Simulation summary

Compound; Symmetry; System; Theory; Remark; Highest optical phonon frequency at Γ [cm⁻¹]; observed
KCd2InSe4; I-42m, No. 121; +2% (001) biaxial strain; DFT-PBEsol; "doubtful: it relaxed to a cell whose proportions differ from the given one's by over 8%; without LO-TO splitting"; 215; -
SnGe4Si; Imm2, No. 44; 3 GPa; DFT-r2SCAN; without LO-TO splitting; 392; -
Cd2Hg3STe4; Cm; -2.4% uniaxial strain along [010], other dimensions held; DFT-PBEsol; without LO-TO splitting; 265; -
YIrGa5; P4/mmm, No. 123; -; MACE-MPA-0 (machine-learned potential); without LO-TO splitting; 233; -
MgZnSn2Sb4; I-4, No. 82; 4.5 GPa; DFT-PBEsol; without LO-TO splitting; 308; -
K6Cd3O; C2/m, No. 12; -; MACE-MPA-0 (machine-learned potential); without LO-TO splitting; 240; -
tetradymite-type Sb2SeTe2; R-3m; +4.5% shear strain between [1-100] and [0001]; DFT (LDA); without LO-TO splitting; 181; unstrained Sb2SeTe2 (rhombohedral tetradymite-type, R-3m): highest zone-centre phonon 168 cm⁻¹ (300 K, polarised micro-Raman)
NbCo2Ti; Fm-3m, No. 225; -; DFT-HSE06; without LO-TO splitting; 259; -
Hg2Cd2SeTe3; Fmm2, No. 42; -; DFT-r2SCAN; without LO-TO splitting; 172; -
ZnHgSeTe; P3m1, No. 156; +1.5% (001) biaxial strain; DFT-PBEsol; without LO-TO splitting; 211; -
K2CdSnBi2; P3m1; -; PET-MAD-S 1.6 (machine-learned potential); without LO-TO splitting; 147; -
HfNb2O7; Pa-3; at 6 GPa; DFT-r2SCAN; without LO-TO splitting; 993; -
Hf2V2CN3; Cmmm, No. 65; -; DFT-HSE06; without LO-TO splitting; 763; -
BaSr2NiSi2O8; P-3m1, No. 164; -; MACE-MPA-0 (machine-learned potential); without LO-TO splitting; 942; -
Al2WO6; P-31m, No. 162; -3.6% (0001) biaxial strain; r2SCAN+D3(BJ)-ATM; without LO-TO splitting; 931; -
ordered Mg0.2Hg0.8Te; R3m, No. 160; -; DFT-PBEsol; without LO-TO splitting; 251; -
LaCoAl5; P4/mmm, No. 123; 6 GPa; DFT-HSE06; without LO-TO splitting; 411; -
SrAgO2; C2/m; -; DFT-r2SCAN; without LO-TO splitting; 515; -
Li2NiO2; P-3m1; -; DFT-r2SCAN; without LO-TO splitting; 592; -
Ga2Al2N3As; P3m1; -; DFT-PBEsol; without LO-TO splitting; 670; -
PtCoO2 delafossite; -; +2.4% (0001) biaxial strain; DFT-r2SCAN; without LO-TO splitting; 725; unstrained PtCoO2 (delafossite, R-3m): highest zone-centre phonon 728 cm⁻¹ (A1g, highest of Raman-active modes only, Raman scattering)
TiCu3Al2; P4/mmm, No. 123; -; DFT-r2SCAN; without LO-TO splitting; 305; -
In2AlNSb2; P3m1, No. 156; -; PET-MAD-S 1.6 (machine-learned potential); without LO-TO splitting; 693; -
ordered CdS0.6Se0.4; I-4m2, No. 119; -1% strain applied along the [001] axis; SevenNet-l3i5 (machine-learned potential); without LO-TO splitting; 257; -
ScNi5; F-43m, No. 216; -; DFT-r2SCAN; without LO-TO splitting; 403; -
B5P2AsBi2; C2, No. 5; -; DFT-PBEsol; without LO-TO splitting; 735; -
In5NP2As2; R3m, No. 160; -0.8% (0001) biaxial strain; MACE-MPA-0 (machine-learned potential); without LO-TO splitting; 513; -
La5C; R-3m, No. 166; -; DFT-PBEsol; without LO-TO splitting; 351; -
MgCd2Cl6; C2/m, No. 12; -; r2SCAN+D3(BJ); without LO-TO splitting; 302; -
Sr3CuAg2As3; R32, No. 155; -3% (10-10) biaxial strain; PET-OMAD-S (machine-learned potential); without LO-TO splitting; 241; -
CuAgIn2S4; I-4, No. 82; -; GAM; without LO-TO splitting; 294; -
BaCdOPo; P63mc; +2.25% biaxial strain in the (10-10) plane, other dimensions held; DFT-PBEsol; without LO-TO splitting; 470; -